{"formula": "fluorite-type PtAl2", "xc": "r2SCAN+rVV10", "volume per atom [Å3/atom]": 17.0, "lab value": "volume 17.20 Å³/atom (diffraction)"}
{"formula": "PbZn3TeSe2S", "sg": "Pm", "xc": "GGA-PBEsol", "compression modulus [GPa]": 45}